Computed values

* AlZr3 (space group P6_3/mmc): r2SCAN meta-GGA V/N 21.1 Å3/atom; vs expt.: AlZr3 (Pm-3m): volume = 21.18 Å³/atom (diffraction)
* PdBa6Se5 (space group C2/m): r2SCAN+rVV10 energy spacing of the two uppermost valence bands 0.73 eV